Simulation summary

Within HSE06, As substituting for O (4-fold site) in A-type Y2O3 in P-3m1 (5.56% As) is found to have a calculated max. energy gap near EF of 2.375 eV, a calculated HOMO-LUMO energy gap ΔEHL of 1.262 eV, a net μ_spin per cell of 1 Bohr magnetons and a maximum site-projected spin moment of 0.445 Bohr magnetons. In experiments on undoped Y2O3 (bixbyite, Ia-3), the band gap is 5.5 eV.

The (010) surface of KAuSe in Cmcm (12.2 Å film) was studied in PBEsol, where its calculated minimum direct band gap equals 1.839 eV.

H substituting for N (H_{N}) in anti-NiAs-type NbN (1-in-18 replacement) was studied in LDA (remark: doubtful: it includes the strain energy of another functional's geometry), where its energy of substitution equals 3.59 eV.

Ag substituting for Rh (Ag_{Rh}) in RhCu2 in P-3m1, #164 (1-in-9 replacement) was studied in vdW-DF (remark: doubtful: it includes the strain energy of another functional's geometry), where its energy of substitution equals 0.54 eV.

SrSbS2I in P2_1/m, #11 was studied in LDA, where its average electron effective mass equals 0.33 m₀.

the (10-10) CdCo2F6 surface in P-31m, #162 (4.5 Å thin film) was studied in r2SCAN, where its surface energy σ equals 0.87 J m⁻².

Within HSE06, La3Fe2N3P2 in I4/mmm is found to have a calculated electronic band gap of 0.00 eV.

Y6Bi3TeSe2 in C2/m, #12 was studied in PBEsol, where its Debye temperature from elastic wave velocities equals 249.7 K.